| compound | symmetry | system | theory | remark | result | observed |
|---|---|---|---|---|---|---|
| Li4Cl3Br | Pm-3m | +2.4% biaxial strain in the (001) plane, other dimensions held | PBEsol | - | lowest zone-centre optic mode frequency (negative when imaginary) 80.30 1/cm | - |
| ordered Hg0.75Zn0.25Te | Amm2, #38 | at 2 GPa | Stillinger-Weber (force field) | without LO-TO splitting | highest Γ-point phonon frequency 264 1/cm | - |
| Li3SbTe4 | I-42m, #121 | - | PBEsol | doubtful | average high-frequency dielectric constant 8.777; directionally averaged long-wavelength refractive index 2.963 | - |
| SrIrO6I | P312 | - | rMGGAC | - | effective mass of electrons 0.94 m_e | - |
| K2YBiSe2S2 | P2/m | - | r²SCAN+D3(BJ)-ATM | doubtful: it includes the strain energy of another functional's geometry | formation energy from the elements -1.6 eV atom⁻¹ | - |
| Ni3InSn2 | P6/mmm, #191 | - | HSE06 | - | formation energy from the elements -0.3 eV atom⁻¹ | - |
| Pb2SnSTe2 | P3m1, #156 | +0.8% isotropic strain within the (0001) plane | PBEsol | - | strain-induced change in total energy 0.820 meV per atom; average in-plane stress (σxx + σyy)/2 (tensile > 0) 0.546 GPa | - |
| Ca3Fe2PbO9 | P-3m1, #164 | - | PBEsol | - | volume per atom 12 Å3/atom | - |
| CuAu-ordered CuInS2 | P-4m2, #115 | - | PET-OMAD-S (machine-learned potential) | - | lowest zone-centre optic mode frequency (negative when imaginary) 59.94 1/cm; Tr(κL)/3 at 300 K 8.825 W/(m·K); lattice thermal conductivity perpendicular to the c axis at 300 K 9.815 W/(m·K); c-axis phonon thermal conductivity κph at T = 300 K 6.844 W/(m·K); Tr(κL)/3 at 300 K with zero isotopic mass variance 8.879 W/(m·K) | CuInS2 (chalcopyrite, I-42d): thermal conductivity 0.037 W/(cm K) |
| ordered AlP0.25As0.25Sb0.5 | Amm2, #38 | - | r²SCANh | - | calculated bandgap energy 1.5 eV | - |
| L10 CoPt | P4/mmm, #123 | +2.4% strain along the [110] axis, no transverse cell relaxation | HSE06 | - | D(E) averaged from about 0.2 eV below to about 0.2 eV above EF 0.379 states/eV per atom; DOS spin polarization near EF -42.48 %; highest spin magnetic moment among all atomic sites 2.392 Bohr magnetons | CoPt (P4/mmm): ordered moment 1.7 μB (for Co, on a powder) |
| AgCu2Ga | P4/mmm, #123 | at the lattice parameters of RhCu2Ga | r²SCAN | - | D(E) averaged from about 0.2 eV below to about 0.2 eV above EF 0.263 states/eV per atom; average Fermi velocity 11.47 10⁵ m/s | - |